Relaxed structures from a DFT study of Ni on Ba's site in BaTiO3 (R3m)

They can include metastable forms and reference structures, such as a clean host or a free molecule. Learned potentials proposed many of the starting structures, and made any amorphous part.

A periodic cell (Ba11NiO36Ti12, charge -2), relaxed in DD-RSH-CAM with forces of up to 0.16 eV/Å left:
60
Lattice="-5.6797 6.5584 -4.6628 2.8399 8.198 4.6628 5.6797 6.5584 -4.6628" pbc="T T T"
O -2.907 9.731 -6.872
O -1.429 12.221 -6.884
O 1.392 12.259 -6.89
O 2.836 9.761 -6.85
O -0.042 14.685 -6.845
O 1.459 17.201 -6.832
Ti -0.047 13.071 -6.027
Ba 2.818 11.47 -4.675
O -2.801 6.503 -4.563
O 1.459 13.913 -4.573
Ba -0.009 16.372 -4.635
O 1.352 18.793 -4.564
O 2.784 6.481 -4.517
O -1.397 9.014 -4.514
O 1.355 9.009 -4.521
O 4.204 9.073 -4.494
O -0.015 11.398 -4.548
O 4.253 13.911 -4.542
O 2.86 16.308 -4.528
O -4.318 9.012 -4.444
Ti -0.034 9.813 -3.592
Ti 5.611 9.795 -3.557
Ti 2.756 14.755 -3.559
Ba -0.05 3.45 -2.418
Ba -0.003 13.066 -2.355
O -1.326 15.35 -2.434
Ba -2.884 8.186 -2.3
Ba 2.814 8.152 -2.343
O -2.859 12.994 -2.301
Ba 5.695 13.126 -2.324
O 1.511 15.475 -2.287
Ba 2.818 17.979 -2.335
O -1.403 5.782 -2.184
O 1.337 5.779 -2.157
O -0.023 8.18 -2.192
O 4.233 10.635 -2.181
O -1.456 10.655 -2.204
O 1.468 10.654 -2.195
O 2.858 13.013 -2.212
O 4.384 15.565 -2.189
Ti -2.852 11.513 -1.277
Ti 2.848 11.453 -1.255
Ti -0.053 6.614 -1.218
Ti -0.094 16.354 -1.162
Ti 5.735 16.375 -1.226
Ba 2.79 4.883 -0.015
O 4.174 7.309 0.015
Ba -0.018 9.832 0.029
Ba 2.841 14.734 -0.009
O 1.412 7.395 0.134
O 2.829 9.763 0.126
O -1.396 12.256 0.098
O 1.343 12.312 0.126
O 4.277 12.3 0.118
O -0.023 4.82 0.175
Ti -0.125 13.147 1.027
Ti 5.754 13.112 1.036
Ti 2.883 8.155 1.057
O 1.484 9.046 2.551
Ni 3.332 9.283 3.692

A periodic cell (Ba11NiO36Ti12, charge -2), relaxed in DD-RSH-CAM with forces of up to 0.10 eV/Å left:
60
Lattice="-5.6797 6.5584 -4.6628 2.8399 8.198 4.6628 5.6797 6.5584 -4.6628" pbc="T T T"
O -2.83 9.784 -6.901
O -1.408 12.259 -6.867
O 1.413 12.259 -6.886
O 1.45 17.183 -6.861
O 2.839 9.75 -6.842
O -0.003 14.702 -6.824
Ti 0 13.079 -6.017
Ba 2.848 11.468 -4.671
O -2.784 6.492 -4.57
O 0.003 11.412 -4.55
O 1.474 13.9 -4.583
O 2.858 16.305 -4.553
Ba -0.01 16.374 -4.628
O 1.374 18.795 -4.582
O 2.776 6.476 -4.529
O -4.326 8.989 -4.51
O -1.356 9.027 -4.529
O 1.389 9.019 -4.522
O 4.269 8.973 -4.504
O 4.271 13.911 -4.549
Ti -0.005 9.831 -3.591
Ti 5.662 9.79 -3.555
Ti 2.761 14.76 -3.567
Ba 0.006 3.402 -2.408
Ba 2.833 18.006 -2.36
Ba 2.837 8.14 -2.332
Ba -2.858 8.18 -2.321
O -2.855 12.981 -2.296
Ba -0.023 13.117 -2.343
Ba 5.695 13.116 -2.336
O 1.489 15.474 -2.33
O -1.388 5.771 -2.188
O 1.354 5.764 -2.169
O -0.007 8.168 -2.207
O 4.222 10.617 -2.2
O -1.451 10.659 -2.22
O 1.461 10.659 -2.206
O 2.863 13.011 -2.21
O 4.311 15.573 -2.191
Ti 2.842 11.446 -1.257
Ti -2.846 11.505 -1.283
Ti -0.028 6.61 -1.223
Ti -0.016 16.388 -1.172
Ti 5.671 16.357 -1.239
Ni -0.041 1.082 -0.746
Ba 2.81 4.91 -0.022
Ba -0.002 9.821 0.012
Ba 2.847 14.717 -0.002
O 1.431 7.376 0.122
O 4.207 7.362 0.086
O 2.823 9.776 0.115
O -1.369 12.253 0.094
O 1.37 12.304 0.123
O 4.308 12.284 0.113
O -0.018 4.798 0.164
Ti -0.087 13.142 1.022
Ti 5.772 13.097 1.039
Ti 2.891 8.19 1.097
O 4.166 8.907 2.38
O 1.354 8.986 2.467

A periodic cell (Ba11NiO36Ti12), relaxed in DD-RSH-CAM with forces of up to 0.17 eV/Å left:
60
Lattice="-5.6797 6.5584 -4.6628 2.8399 8.198 4.6628 5.6797 6.5584 -4.6628" pbc="T T T"
Ba 0 9.877 -7
O -2.882 9.743 -6.854
O 2.789 9.871 -6.941
O 1.499 17.303 -6.854
O 1.355 12.334 -6.796
Ti -0.054 13.138 -6.057
Ba 2.838 11.472 -4.668
Ba 0.025 16.398 -4.652
O -3.015 6.532 -4.55
O 2.773 6.548 -4.61
O 4.227 9.091 -4.602
O -1.441 8.984 -4.534
O 1.335 9.038 -4.526
O -0.04 11.379 -4.536
O -1.448 13.961 -4.522
O 1.51 14.023 -4.536
O 4.235 13.994 -4.542
O 2.877 16.428 -4.544
Ti 5.635 9.759 -3.656
Ti -0.008 9.791 -3.596
Ti 2.903 14.778 -3.597
Ba 0.199 13.012 -2.489
Ba -2.899 8.176 -2.354
Ba 2.824 8.197 -2.362
O -1.44 5.774 -2.252
Ba 5.733 13.107 -2.341
O 1.337 5.778 -2.209
O 4.211 5.754 -2.22
O -0.02 8.155 -2.196
O 5.641 8.218 -2.221
O -1.461 10.713 -2.186
O 1.484 10.672 -2.195
O 4.232 10.68 -2.201
O 2.873 13.074 -2.219
O 1.349 15.597 -2.182
O 4.276 15.622 -2.22
O -2.796 13.206 -2.078
O -1.47 15.505 -2.076
Ti -0.007 6.529 -1.263
Ti 2.924 11.465 -1.254
Ti 5.728 16.32 -1.258
Ti -2.826 11.436 -1.213
Ti 0.032 16.405 -1.208
Ni -1.705 14.109 -0.809
Ba 2.822 4.909 0
Ba 0.042 9.828 -0.015
Ba 2.843 14.738 -0.014
O 1.373 2.571 0.127
O -0.042 4.901 0.096
O 1.484 7.378 0.138
O 2.885 9.8 0.147
O 4.27 12.321 0.11
O 6.992 12.282 0.131
O 1.327 12.354 0.138
O -1.475 12.467 0.109
Ti 5.735 13.17 1.009
Ti 2.867 8.181 1.076
Ti 0.034 13.057 1.179
Ba 2.868 11.437 2.344
O 1.309 9.093 2.37

A periodic cell (Ba11NiO36Ti12, net moment 2 μB), relaxed in DD-RSH-CAM with forces of up to 0.13 eV/Å left:
60
Lattice="-5.6797 6.5584 -4.6628 2.8399 8.198 4.6628 5.6797 6.5584 -4.6628" pbc="T T T"
Ba 0.012 9.866 -6.992
O -2.854 9.768 -6.86
O 2.818 9.861 -6.929
O 1.511 17.298 -6.853
O 1.348 12.339 -6.821
Ti -0.055 13.138 -6.041
Ba 2.822 11.476 -4.668
Ba 0.027 16.407 -4.665
O -2.985 6.506 -4.591
O 2.782 6.553 -4.598
O 4.231 9.078 -4.595
O -1.439 8.993 -4.537
O 1.335 9.043 -4.528
O -0.041 11.396 -4.531
O -1.437 13.967 -4.541
O 1.498 14.007 -4.526
O 4.233 13.977 -4.544
O 2.871 16.41 -4.55
Ti 5.631 9.757 -3.656
Ti -0.014 9.809 -3.601
Ti 2.89 14.761 -3.602
Ba -2.893 8.166 -2.362
Ba 2.812 8.2 -2.362
Ba 0.129 13.052 -2.424
O -1.436 5.768 -2.253
Ba 5.729 13.102 -2.344
O 1.339 5.777 -2.21
O 4.216 5.764 -2.219
O -0.023 8.149 -2.198
O 5.643 8.213 -2.221
O -1.445 10.692 -2.189
O 1.481 10.684 -2.199
O 4.232 10.679 -2.214
O 2.862 13.079 -2.218
O 1.359 15.607 -2.201
O 4.29 15.618 -2.223
O -2.75 13.185 -2.099
O -1.462 15.569 -2.131
Ti -0.013 6.528 -1.269
Ti 2.912 11.468 -1.269
Ti 5.735 16.313 -1.252
Ti -2.805 11.417 -1.215
Ti 0.037 16.411 -1.234
Ni -1.945 14.252 -0.637
Ba 2.817 4.912 0.001
Ba 0.041 9.812 -0.011
Ba 2.841 14.739 -0.017
O 1.364 2.535 0.121
O -0.035 4.887 0.094
O 1.492 7.383 0.143
O 2.878 9.798 0.127
O 1.345 12.332 0.134
O 4.288 12.32 0.107
O 7.024 12.314 0.124
O -1.46 12.395 0.147
Ti 5.742 13.167 1.014
Ti 2.882 8.191 1.064
Ti 0.039 13.027 1.158
Ba 2.881 11.444 2.331
O 1.337 9.075 2.4

A periodic cell (Ba11NiO36Ti12, charge +2, net moment 2 μB), relaxed in HSE06 with forces of up to 0.17 eV/Å left:
60
Lattice="-5.6797 6.5584 -4.6628 2.8399 8.198 4.6628 5.6797 6.5584 -4.6628" pbc="T T T"
Ba 0.032 9.861 -6.958
O 2.789 9.888 -6.993
O -2.889 9.779 -6.896
O -1.455 12.292 -6.897
O -0.02 14.766 -6.886
O 1.474 17.29 -6.874
O 1.385 12.324 -6.824
Ti -0.02 13.126 -6.067
Ti -2.71 8.313 -5.815
Ba 0.027 6.556 -4.659
O -3.194 6.547 -4.633
O 2.795 6.533 -4.616
O -1.477 8.956 -4.571
O 4.239 9.068 -4.621
Ba -2.826 11.475 -4.637
Ba 2.872 11.466 -4.647
Ba 0.023 16.369 -4.638
O 2.882 16.465 -4.556
O 1.355 9.032 -4.538
O -0.026 11.381 -4.549
O 1.514 14.016 -4.543
O 4.233 13.987 -4.546
Ti 5.665 9.751 -3.672
Ti 2.91 14.712 -3.56
Ti 0.124 9.86 -3.522
Ti -2.722 4.837 -3.364
Ba 0.2 13.013 -2.482
Ba 2.871 8.195 -2.371
Ba 0.039 3.252 -2.298
O -1.466 5.764 -2.307
Ba -2.874 8.182 -2.323
O 1.423 10.637 -2.254
O 2.87 13.093 -2.25
Ba 5.713 13.087 -2.33
O 1.346 5.77 -2.22
O -0.019 8.144 -2.196
O -1.471 10.736 -2.185
O 4.208 10.68 -2.202
O 1.321 15.584 -2.184
O 4.278 15.616 -2.213
O -2.799 13.286 -2.011
O -1.563 15.435 -2.021
Ti 0.075 6.567 -1.232
Ti -2.858 11.327 -1.17
Ti 2.967 11.497 -1.215
Ti 5.754 16.239 -1.208
Ni -1.804 14.155 -0.807
Ba 0.026 9.84 0
O -1.566 12.608 0.041
O 1.393 2.559 0.095
O -0.044 4.891 0.09
O 1.443 7.358 0.112
O 2.86 9.816 0.138
O 4.23 12.302 0.077
O 6.989 12.266 0.119
O 1.292 12.381 0.081
O 4.211 7.406 0.157
Ti 2.83 8.209 1.034
Ti 5.779 13.14 1.048
O 1.316 9.073 2.355

A periodic cell (Ba11NiO36Ti12, net moment 2 μB), relaxed in HSE06 with forces of up to 0.24 eV/Å left:
60
Lattice="-5.6797 6.5584 -4.6628 2.8399 8.198 4.6628 5.6797 6.5584 -4.6628" pbc="T T T"
Ba -0.005 9.853 -6.994
O 2.858 9.78 -6.875
O -2.819 9.877 -6.926
O 1.449 12.311 -6.881
O 0.018 14.764 -6.871
O -1.373 12.323 -6.822
O 1.463 17.263 -6.849
Ti 0.031 13.114 -6.026
Ba -2.832 11.467 -4.653
Ba 2.859 11.479 -4.68
O 3.002 6.51 -4.605
O -2.788 6.559 -4.604
O -4.235 9.074 -4.58
O 4.29 9.086 -4.551
O 1.446 13.984 -4.55
O 2.827 16.406 -4.562
O -1.347 9.05 -4.526
O 1.434 8.998 -4.548
O 0.046 11.419 -4.54
O 4.199 13.977 -4.549
O 1.462 18.935 -4.519
Ti 5.697 9.745 -3.649
Ti 0.019 9.831 -3.616
Ti 2.797 14.735 -3.597
Ba -2.838 8.181 -2.361
Ba 2.887 8.171 -2.362
Ba 5.555 13.03 -2.418
Ba -0.023 3.261 -2.314
O 1.43 5.789 -2.259
Ba -0.041 13.114 -2.334
O -1.34 15.638 -2.266
O -1.351 5.782 -2.214
O 0.014 8.169 -2.201
O -1.476 10.729 -2.218
O 1.435 10.67 -2.21
O 4.181 10.693 -2.187
O 2.81 13.1 -2.231
O 1.392 15.624 -2.228
O 4.322 15.593 -2.21
Ti 0.01 6.553 -1.284
Ti 2.775 11.461 -1.262
Ti -2.858 11.406 -1.207
Ti -0.06 16.303 -1.233
Ti 5.655 16.41 -1.247
Ni 7.6 14.247 -0.66
Ba -0.014 9.834 0.005
Ba 5.65 9.821 -0.003
Ba 2.839 14.743 -0.02
O 0.021 4.88 0.104
O 1.441 7.398 0.138
O 2.809 9.817 0.121
O -1.342 12.291 0.12
O 1.397 12.332 0.121
O 4.333 12.34 0.126
O 4.196 7.404 0.153
Ti -0.062 13.148 1.02
Ti 2.812 8.2 1.068
Ti 5.655 13.017 1.172
O 1.469 9.029 2.522
O 2.761 6.645 2.586

A periodic cell (Ba11NiO36Ti12, charge +2, net moment 2 μB), relaxed in DD-RSH-CAM:
60
Lattice="-5.6797 6.5584 -4.6628 2.8399 8.198 4.6628 5.6797 6.5584 -4.6628" pbc="T T T"
O 2.803 9.872 -6.979
O -2.866 9.799 -6.925
Ba 0.057 9.863 -6.935
O -0.024 14.753 -6.896
O 1.482 17.255 -6.879
O 1.363 12.329 -6.768
Ti -0.037 13.129 -6.044
Ti -2.728 8.334 -5.875
Ba 0.04 6.583 -4.66
Ba 0.021 16.37 -4.657
O 2.807 6.54 -4.614
O -1.54 8.921 -4.592
O 4.227 9.05 -4.619
Ba -2.831 11.464 -4.649
Ba 2.86 11.483 -4.626
O 2.893 16.496 -4.554
O 1.334 9.043 -4.528
O -0.059 11.386 -4.532
O 1.516 14.046 -4.52
O 4.225 13.99 -4.536
Ti 5.651 9.728 -3.689
Ti 2.904 14.728 -3.555
Ti 0.13 9.895 -3.49
Ti -2.666 4.807 -3.353
Ba 2.86 8.213 -2.368
Ba 0.153 13.057 -2.425
Ba 5.718 13.086 -2.35
O 4.223 5.733 -2.26
O -1.449 5.761 -2.286
Ba -2.871 8.158 -2.327
O 1.39 10.64 -2.265
O 1.347 5.776 -2.222
O -0.022 8.137 -2.194
O -1.479 10.722 -2.185
O 4.19 10.683 -2.202
O 2.864 13.097 -2.232
O 1.324 15.599 -2.196
O 4.288 15.614 -2.209
O -2.819 13.239 -2.074
O -1.54 15.456 -2.099
Ti 0.081 6.574 -1.24
Ti -2.879 11.324 -1.212
Ti 2.987 11.53 -1.189
Ti 5.76 16.238 -1.203
Ni -2.048 14.289 -0.763
Ba 0.035 9.819 0.008
O 1.363 2.487 0.073
O -0.03 4.849 0.101
O 1.442 7.359 0.096
O 4.21 7.394 0.117
O 2.858 9.793 0.123
O 1.367 12.339 0.121
O 4.258 12.298 0.055
O 7.041 12.311 0.11
O -1.431 12.697 0.064
O -0.344 14.617 0.079
Ti 2.854 8.195 1.02
Ti 5.814 13.158 1.047
Ba 2.892 11.439 2.349
O 1.334 9.053 2.39

A periodic cell (Ba11NiO36Ti12, charge +2, atomic moments summing to 1.8 μB), relaxed in r2SCAN with forces of up to 0.17 eV/Å left:
60
Lattice="-5.6797 6.5584 -4.6628 2.8399 8.198 4.6628 5.6797 6.5584 -4.6628" pbc="T T T"
Ba 0.029 9.847 -6.951
O 2.791 9.877 -6.994
O -2.884 9.803 -6.916
O -1.442 12.289 -6.902
O 1.406 12.315 -6.853
O -0.01 14.771 -6.896
O 1.447 17.27 -6.9
Ti 0.009 13.125 -6.016
Ti -2.73 8.315 -5.799
O 2.801 6.539 -4.617
O -3.167 6.554 -4.635
Ba 0.018 6.558 -4.639
O -1.471 8.966 -4.581
O 1.375 9.024 -4.563
O 4.237 9.05 -4.622
O -0.02 11.405 -4.577
Ba -2.821 11.482 -4.623
Ba 2.873 11.464 -4.636
O 1.487 13.994 -4.576
O 4.24 13.975 -4.57
Ba 0.015 16.367 -4.624
O 2.866 16.457 -4.569
Ti 5.67 9.746 -3.63
Ti 0.123 9.857 -3.496
Ti 2.902 14.694 -3.517
Ti -2.741 4.851 -3.362
Ba 0.177 13.024 -2.466
Ba 2.876 8.187 -2.352
Ba 0.019 3.267 -2.281
O -1.461 5.763 -2.315
Ba -2.857 8.189 -2.309
O 1.423 10.63 -2.265
O 2.869 13.105 -2.264
Ba 5.71 13.091 -2.308
O 1.371 5.766 -2.234
O -0.017 8.165 -2.22
O -1.467 10.743 -2.208
O 4.216 10.671 -2.217
O 1.323 15.574 -2.207
O 4.263 15.598 -2.237
O -2.823 13.286 -2.035
O -1.57 15.464 -2.046
Ti 0.069 6.563 -1.2
Ti -2.883 11.334 -1.153
Ti 2.966 11.494 -1.166
Ti 5.755 16.252 -1.171
Ni -1.798 14.154 -0.813
Ba 0.005 9.845 0.014
O -1.565 12.582 0.037
O 1.408 2.545 0.083
O -0.034 4.905 0.077
O 1.428 7.362 0.098
O 4.205 7.409 0.148
O 2.849 9.836 0.12
O 4.229 12.304 0.068
O 7.012 12.262 0.105
O 1.304 12.369 0.052
Ti 2.809 8.224 1.067
Ti 5.797 13.145 1.101
O 1.335 9.062 2.347

A periodic cell (Ba11NiO36Ti12, net moment 2 μB), relaxed in DD-RSH-CAM:
60
Lattice="-5.6797 6.5584 -4.6628 2.8399 8.198 4.6628 5.6797 6.5584 -4.6628" pbc="T T T"
Ba -0.007 9.852 -7.001
O 2.857 9.764 -6.871
O -2.822 9.874 -6.921
O 1.455 12.315 -6.887
O 0.026 14.759 -6.875
O -1.356 12.329 -6.821
O 1.468 17.259 -6.848
Ti 0.046 13.118 -6.034
Ba -2.825 11.475 -4.653
Ba 2.865 11.47 -4.685
O 2.988 6.504 -4.59
O -2.786 6.557 -4.609
O -4.23 9.075 -4.588
O 1.451 13.985 -4.555
O 2.826 16.401 -4.561
O 1.436 9 -4.546
O -1.333 9.057 -4.521
O 4.307 9.073 -4.545
O 0.053 11.414 -4.542
O 4.187 13.98 -4.542
O 1.456 18.945 -4.517
Ti 5.712 9.737 -3.655
Ti 0.032 9.835 -3.615
Ti 2.792 14.744 -3.602
Ba -2.826 8.186 -2.371
Ba 2.889 8.175 -2.354
Ba 5.552 13.026 -2.417
Ba -0.052 13.119 -2.351
O -1.344 15.641 -2.259
O -1.341 5.787 -2.209
O 1.431 5.783 -2.249
O 0.021 8.161 -2.199
O -1.485 10.729 -2.211
O 1.427 10.672 -2.209
O 4.168 10.695 -2.178
O 2.8 13.09 -2.228
O 1.385 15.622 -2.228
O 4.324 15.595 -2.205
Ti 0.022 6.556 -1.287
Ti 2.769 11.459 -1.269
Ti -2.864 11.415 -1.213
Ti -0.06 16.311 -1.245
Ti 5.65 16.409 -1.241
Ni 7.62 14.253 -0.643
Ba -0.017 9.835 0.004
Ba 5.642 9.826 -0.005
Ba 2.84 14.746 -0.023
O 0.021 4.863 0.108
O 1.434 7.396 0.141
O 2.792 9.813 0.131
O -1.343 12.301 0.118
O 1.384 12.338 0.112
O 4.331 12.341 0.136
O 4.184 7.415 0.157
Ti -0.062 13.157 1.008
Ti 2.803 8.2 1.066
Ti 5.648 13.026 1.164
Ba 2.803 11.459 2.335
O 1.462 9.015 2.538
O 2.76 6.627 2.577
